cubic intermetallic V$_6$RhNi (Pm-3) | PBEsol | min. optical phonon freq. at Γ (imag. as negative) 147.8 1/cm | electron-phonon coupling parameter 0.474 | electron mean free path (EMFP) at 300 K 2.521 nm
CuAu-I-type PtMn, biaxially strained by +2.25% in the (110) plane, cell otherwise fixed | PBEsol | electronic density of states near the Fermi level (within about 0.4 eV) 0.598 states/eV per atom | largest normal-mode wavenumber at the simulation cell's Brillouin-zone center 210.1 1/cm | highest spin magnetic moment among all atomic sites 3.633 μB | E$_{strained}$ − E$_{unstrained}$ 18.11 meV per atom | mean in-plane stress (negative in compression) 8.849 GPa; vs lab value: unstrained PtMn (tetragonal, P4/mmm): ordered moment 4.3 μB (for Mn, 290 K)
orthorhombic intermetallic Rh$_2$CdPb$_3$ (Fmmm) | HSE06 | bulk modulus 83 GPa
wurtzite BeO (P63mc), at 4 GPa | PET-OMat-S+D3(BJ) (machine-learned potential) | κ$_l$,avg (300 K) 392.7 W/(m·K) | phonon thermal conductivity κ$_{ph}$ in the plane normal to c at 300 K 395.2 W/(m·K) | c-axis lattice thermal conductivity at 300 K 387.7 W/(m·K) | orientation-averaged phonon thermal conductivity at 300 K for isotopically pure material 400.1 W/(m·K); vs lab value: BeO (P63mc) at ambient pressure: thermal conductivity 2.1 W/(cm K) (ceramic, 98% BeO); BeO (bromellite, P63mc) at ambient pressure: thermal conductivity 370 W/(m K) (in the basal plane); BeO (wurtzite, P63mc) at ambient pressure: thermal conductivity 250 W/(m K) (ceramic)
tetragonal Sc$_2$CuO$_4$ (scandium copper oxide) (P4/ncc) | r2SCAN (remark: not the ground state) | volume per atom 11.2 Å^3/atom
rhombohedral cobalt metastannate (R-3) | LDA | electronic density of states near the Fermi level (within about 0.2 eV) 0.866 states/eV per atom | DOS spin polarization near E$_F$ -99.87 % | highest spin magnetic moment among all atomic sites 2.550 μB
K2CaSn2S4 (C2/m), +2.4% biaxial strain in the (100) plane | PBEsol (remark: without LO-TO splitting) | ω$_{max}$(Γ) 310 1/cm
rhombohedral Sr$_4$N$_2$HBr (R-3m) | HSE06 | effective mass of electrons 0.76 mₑ
monoclinic NaIBr$_2$ (C2/m) | vdW-DF3-opt1 | volume per atom 35.4 Å^3/atom
trigonal BaIrAsO$_6$ (P312) | SOGGA | net magnetic moment μ 0.22 μB per atom
BaAuO2 (P63/mmc) | MACE-MPA-0 (machine-learned potential) | bulk modulus 41 GPa
orthorhombic YGe$_2$ (yttrium germanide) (Fddd) | rev-vdW-DF2 | electronic density of states near the Fermi level (within about 0.4 eV) 0.365 states/eV per atom
tetragonal intermetallic HfCo$_3$Zn$_2$ (P4/mmm) | r2SCAN (remark: doubtful; without LO-TO splitting) | ω$_{max}$(Γ) 222 1/cm
Zr6AgIn (Pm-3) | SevenNet-l3i5 (machine-learned potential) | Voigt–Reuss–Hill shear modulus 23.03 GPa | E$_{VRH}$ 63.82 GPa | elastic constant C$_{11}$ 147.9 GPa | elastic constant C$_{12}$ 65.21 GPa | elastic constant C$_{44}$ 15.24 GPa | Voigt-Reuss-Hill Poisson ratio ν$_{VRH}$ 0.385
cubic intermetallic CuGaAl (F-43m) | PBEsol | electronic density of states near the Fermi level (within about 0.2 eV) 0.276 states/eV per atom | mean magnitude of the group velocity on the Fermi surface 11.80 10⁵ m/s | Voigt–Reuss–Hill shear modulus 47.63 GPa | E$_{VRH}$ 123.5 GPa | elastic constant C$_{11}$ 147.4 GPa | elastic constant C$_{12}$ 77.67 GPa
tetragonal LaRu$_2$Ge$_2$ (lanthanum ruthenium germanide) (I4/mmm) | PBEsol | min. optical phonon freq. at Γ (imag. as negative) 104.8 1/cm
orthorhombic intermetallic ScNi$_4$Pb (Cmmm) | PBEsol | min. optical phonon freq. at Γ (imag. as negative) -41.55 1/cm
trigonal ZrTiMoN$_3$ (zirconium titanium molybdenum nitride) (P312) | PET-OMat-S (machine-learned potential) | volume per atom 10.8 Å^3/atom
orthorhombic Sr$_2$Y$_2$AgAuSe$_6$ (Amm2) | PET-OMAD-S (machine-learned potential) | Voigt–Reuss–Hill shear modulus 15.84 GPa | E$_{VRH}$ 42.87 GPa | largest normal-mode wavenumber at the simulation cell's Brillouin-zone center 189.9 1/cm | ΔH$_{mix}$ relative to SrYAgSe$_3$ (Cmcm) and SrYAuSe$_3$ (Cmcm) -0.282 meV per atom | Voigt-Reuss-Hill Poisson ratio ν$_{VRH}$ 0.353 | longitudinal sound speed in the polycrystalline material 3.303 km/s
CaLaRu2Sn2 (P4mm), +1.5% biaxial strain in the (001) plane | PBEsol+DMFT | max. long-lived d moment (PM state) 0.050 μB | maximum equal-time d-shell moment 1.457 μB | quasiparticle mass enhancement 1.079
Hf3Pt2Au (P4/mmm) | PBEsol+SOC | electronic density of states near the Fermi level (within about 0.2 eV) 0.834 states/eV per atom
tetragonal sodium cadmium phosphate (I-4) | MACE-MPA-0 (machine-learned potential) | volume per atom 16.1 Å^3/atom; vs lab value: NaCdPO4 (Pna21): volume 12.71 Å³/atom (diffraction)
tetragonal intermetallic MnCo$_2$Ga$_3$ (P4/mmm), (110)-plane biaxial strain: -1.2% | PET-OMat-S (machine-learned potential) | E$_{strained}$ − E$_{unstrained}$ 2.648 meV per atom | mean in-plane stress (negative in compression) -2.907 GPa
ZnTe (R3m) | LDA | calculated E$_g$ (direct) 1.396 eV; vs lab value: ZnTe (F-43m): band gap 2.26 eV
trigonal W$_3$S$_5$Se (P3m1) | rVV10 | heat of formation -0.82 eV/atom
tetragonal intermetallic Pt$_2$CdAl (P4/mmm) | MACE-MPA-0 (machine-learned potential) | heat of formation -0.75 eV/atom
cubic intermetallic ScHfRuPt (F-43m), lattice parameters set to ScHfRuCo values | SOGGA | electronic density of states near the Fermi level (within about 0.2 eV) 0.680 states/eV per atom | mean magnitude of the group velocity on the Fermi surface 4.774 10⁵ m/s
PtLiKF6 (P312) | SevenNet-0 (machine-learned potential) | heat of formation -2.12 eV/atom
Al7P2As3Sb2 (R3m) | r²SCAN0 | calculated VBM–CBM gap 1.84 eV
rhombohedral AuIn$_2$Ag$_2$Sb (gold indium silver antimonide) (R-3m) | HSE06 (remark: doubtful: it includes the strain energy of another functional's geometry) | heat of formation -0.06 eV/atom
hexagonal Zr$_2$CSi (P6$_3$/mmc) | PET-OMAD-S (machine-learned potential) | volume per atom 15.8 Å^3/atom
tetragonal intermetallic LaLu$_2$Cu (P4mm) | optPBE-vdW | volume per atom 26.7 Å^3/atom